Simulation summary

Experiment gives unstrained Li2EuGeS4 (tetragonal, I-42m) a density of 3.694 g/cm³ (173 K, calculated from X-ray cell). Experiment gives unstrained Li2EuGeS4 (I-42m) a = 6.545, c = 7.696 Å. DFT-PBEsol predicts that Li2EuGeS4 (I-42m) (under biaxial strain of +0.75% in the (100) plane) has a lattice constant c of 7.504 Å, a density of 3.844 g/cm³, a mean distance to the nearest neighbour of 2.375 Å, a shortest distance from S to its first shell of neighbours of 2.227 Å, a longest distance from S to its first shell of neighbours of 2.432 Å and a strain normal to the (100) plane of -0.439 %.

DFT (LDA) predicts that RuPd8 (I4/mmm) (remark: doubtful) has a volume of 14.1 Å³/atom.

DFT-PBEsol predicts that Nb3TiC2N2 (P3m1) has a formation energy of -1.06 eV/atom.

DFT (LDA) gives TiSHI (R3m) a mean electron effective mass of 1.13 m_e.

GLLB-SC gives SeS (P1) (remark: doubtful) a mean electron effective mass of 1.20 m_e.

DFT-r2SCAN gives EuLi4P3 (P4/mmm) (remark: without LO-TO splitting) a highest zone-center phonon frequency of 471 cm-1.

PET-OMAD-S (machine-learned potential) predicts that K3NaAu2As2 (Pm) (remark: without LO-TO splitting) has a highest zone-center phonon frequency of 216 cm-1.

MACE-MPA-0 (machine-learned potential) gives Pt2CuAl4 (R-3m) a lowest optical phonon at the zone centre (negative if imaginary) of 60.82 cm⁻¹.

DFT-PBEsol predicts that InGaTa2O8 (Cm) has a volume of 13.4 Å³/atom.

SevenNet-l3i5 (machine-learned potential) gives ScRhSnAl4 (P4/mmm) (under biaxial strain of -0.5% in the (100) plane) an energy relative to the unstrained cell of 0.450 meV/atom and a mean in-plane stress, positive in tension of -0.817 GPa.

HSE06+D3(BJ) predicts that Sn3S2Te4 (P3m1) (remark: doubtful: it includes the strain energy of another functional's geometry) has a formation energy of -0.20 eV/atom.

DFT-HSE06 predicts that AgAl3P2Se2 (P-4m2) (remark: doubtful) has a hole mass (harmonic mean over directions) of 0.538 m_e.